rev-vdW-DF2 run on TiPt8 in I4/mmm, (001) surface, 7.9 Å film finished: work function Φ = 5.43 eV
PBE+U run on ramsdellite MnO2 in Pnma, (100) surface, 18.1 Å film (remark: not the ground state) finished: work function Φ = 7.14 eV [expt.: MnO2 (β, P42/mnm): work function = 5.38 eV (pyrolytic, high vacuum after heat treatment)]
rVV10 run on PdFe3 in Fm-3m, (110) surface, 8.3 Å film finished: work function Φ = 4.97 eV
DFT (PBE) run on Td-WTe2, freestanding sheet, 2 layers finished: work function Φ = 4.36 eV [expt.: WTe2 (Pmn21): work function = 4.9 eV ((001) face, laser ARPES)]
DFT (r2SCAN) run on TaAsP in C2/m, (100) surface, 11.9 Å film finished: work function Φ = 4.76 eV
PW91 run on CsCl-type ScAg, (110) surface, 12.2 Å film finished: work function Φ = 3.13 eV
DFT (PBE) run on Sn, (111) film, about 8 Å thick, with Ge for the outermost Sn (remark: doubtful) finished: work function Φ = 4.15 eV
DFT (PBEsol) run on Sc2Pb, slab model of the (10-10) surface, about 9 Å thick, with Hf for the outermost Sc finished: work function Φ = 3.75 eV
RPBE run on TiMoN2 in P-6m2, (11-20) surface, 5.2 Å film finished: work function Φ = 2.80 eV
DFT (PBE) run on In, (111) film, about 10 Å thick, with Pb for the outermost In finished: work function Φ = 3.60 eV
DFT (PBEsol) run on LiCoOSe in R3m, (11-20) surface, 6.3 Å film finished: work function Φ = 4.15 eV
DFT (PBEsol) run on HfCoNiSi2 in I-4m2, (100) surface, 7.4 Å film finished: work function Φ = 4.53 eV
DFT (PBE) run on Sm in P63/mmc, (0001) surface, 6.1 Å film finished: work function Φ = 2.88 eV [expt.: Sm (rhombohedral, R-3m): work function = 2.7 eV]
DFT (PBE) run on Sr2CuO2I2, freestanding sheet finished: work function Φ = 6.13 eV
DFT-LDA run on NiCo2Si6 in Immm, (100) surface, 3.8 Å film finished: work function Φ = 4.90 eV
rSCAN run on NbWS4 in Cm, freestanding sheet, 2 layers finished: work function Φ = 6.15 eV